In5P3Sb2 (No. 5), (100) slab, d_slab = 9.7 Å; r2SCAN+D3(BJ); valence band maximum below the vacuum level 4.5 eV
Al4NP3 (No. 160), (11-20) slab, d_slab = 3.7 Å; optB88-vdW; valence band maximum below the vacuum level 6.0 eV
MgPb2Se3 (magnesium lead selenide) (No. 164), (10-10) slab, d_slab = 3.6 Å; SG4; valence band maximum below the vacuum level 4.6 eV
Sr4CaTe5 (strontium calcium telluride) (No. 139), (110) slab, d_slab = 9.8 Å; N12; valence band maximum below the vacuum level 4.2 eV
monoclinic GeO2 (No. 14), (001) slab, d_slab = 9.6 Å; HISS; valence band maximum below the vacuum level 9.6 eV
RbK2Bi intermetallic (No. 187), (11-20) slab, d_slab = 12.4 Å; GGA-PBEsol; valence band maximum below the vacuum level 2.6 eV
RaAg2SnSe4 (I222), (001) surface, 8.5 Å film; GGA-PBEsol; valence band maximum below the vacuum level 5.1 eV
TiZr2S3Se3 (No. 8), nanosheet, layer count 1; r2SCAN+rVV10+SOC; valence band maximum below the vacuum level 5.9 eV
γ-PbCsI3, (010) slab, d_slab = 9.5 Å; LDA; valence band maximum below the vacuum level 5.9 eV [lab value: PbCsI3 (orthorhombic perovskite, Pnma): ionisation energy 6.25 eV (film, UPS with fitted band onset)]
AlPS4 (No. 12), nanosheet, 2-layer stack; HLE16; valence band maximum below the vacuum level 7.8 eV
Sn2ZnO3 (Pmmn), sheet, 1 layer; LDA; valence band maximum below the vacuum level 5.6 eV
YNaSSe (No. 160), (11-20) slab, d_slab = 4.0 Å; HISS; valence band maximum below the vacuum level 6.5 eV
Mg2HgZnS4 (magnesium mercury zinc sulfide) (No. 121), (100) slab, d_slab = 8.5 Å; HSE; valence band maximum below the vacuum level 6.4 eV
CaSb2O4 (C2/m), sheet, 2 layers; LDA; valence band maximum below the vacuum level 5.1 eV
BaSrCdPBi (No. 36), (100) slab, d_slab = 6.9 Å; GGA-PBEsol; valence band maximum below the vacuum level 3.5 eV
AlGa3N2As2 (No. 8), (010) slab, d_slab = 8.9 Å; HISS+SOC (remark: doubtful: this k-mesh is coarse for a metal); valence band maximum below the vacuum level 5.2 eV
CsCaMnCl6 (C2), (100) surface, 3.5 Å film; LDA; valence band maximum below the vacuum level 6.8 eV
HgCd4S4Se (No. 44), (100) slab, d_slab = 8.3 Å; r²SCAN; valence band maximum below the vacuum level 6.0 eV
MgCd4O5 (I4/m), (001) surface, 9.2 Å film; HSE12; valence band maximum below the vacuum level 5.7 eV
orthorhombic AgCsCl2, (001) slab, d_slab = 5.5 Å; r²SCAN; valence band maximum below the vacuum level 5.7 eV
Ga2InTeSe2 (No. 8), nanosheet, layer count 1; HSE12s (remark: doubtful); valence band maximum below the vacuum level 5.7 eV
Al2PAs (No. 122), (110) slab, d_slab = 3.9 Å; r²SCAN; valence band maximum below the vacuum level 6.1 eV
Ag2SeO4 (No. 70), (001) slab, d_slab = 15.7 Å; rMS-RPBEl; valence band maximum below the vacuum level 6.0 eV
PbAgSeF (No. 129), (100) slab, d_slab = 8.2 Å; HSE; valence band maximum below the vacuum level 5.3 eV